Simulation summary

According to PBE, HgZnS2 (P3m1) has a volume of 23.4 A^3/atom.
According to PBEsol, InGaO3 (Cm) has a volume of 12.0 A^3/atom. When InGaO3 (P63/mmc) is measured, the volume is 11.42 Å³/atom (diffraction).